DFT results

1. Ir2Cd2RbKCl12 (C2), ε = +2% along [100], all other strain components zero: WC theoretical band gap 2.14 eV
2. Ir3Fe (Pm-3m), ε_[110] = +1.5%, uniaxial: PET-OMat-S (machine-learned potential) volume 14.0 Å³/atom
3. Pd3RuGeSi3 (R3): r²SCAN (remark: doubtful: it includes the strain energy of another functional's geometry) energy of formation -0.37 eV/atom
4. Bi3SbTe6 (R-3m), R-3m-ordered, unlike-pair fraction 17%: GFN1-xTB (tight binding) energy relative to the R3m order -3.239 meV/atom
5. C10H10Cl4N2Pt (C2/m), under 6 GPa: HSE06+D3(BJ) theoretical smallest direct gap 2.239 eV
6. Hg3Pb3S2Te4 (P4mm): PET-OMat-S (machine-learned potential) energy of formation -0.18 eV/atom
7. LuSbO3 (R3m): r²SCAN mean electron mass 0.65 m_e
8. SnIn4Sb2Se (Aem2): HSE06 (remark: doubtful: it includes the strain energy of another functional's geometry) energy of formation -0.23 eV/atom
9. ErSH (P-6m2): SevenNet-l3i5 (machine-learned potential) volume 14.7 Å³/atom
10. SnLi2MgS4 (I-42m): PBEsol elastic constant C33 47.91 GPa, elastic constant C44 20.75 GPa, Poisson's ratio (Hill average) 0.329, longitudinal speed of sound in a polycrystal 4.767 km/s, transverse speed of sound in a polycrystal 2.408 km/s, elastic Debye temperature 288.1 K
11. CuPdPtCo (F-43m): HSE06 density of states within about 0.2 eV of the Fermi level 0.475 states/eV per atom, spin polarisation near the Fermi level -63.22 %, largest spin moment on one atom 2.360 μB
12. Mn4Co2SiGe (P-4m2): PBEsol energy of formation -0.31 eV/atom
13. UOs2 (Fd-3m): PBEsol+U volume 17.2 Å³/atom; vs observed: volume 17.68 Å³/atom (diffraction)
14. lithium metasilicate (Cmc21): PBEsol energy of formation -2.62 eV/atom; vs observed: formation enthalpy -2.8469 eV/atom (298 K)
15. Cu3Ga3SeS5 (P31m): HSE06 theoretical smallest direct gap 1.625 eV
16. Be3Cd5Se6Te2 (R3m): CAM-B3LYP theoretical smallest direct gap 3.292 eV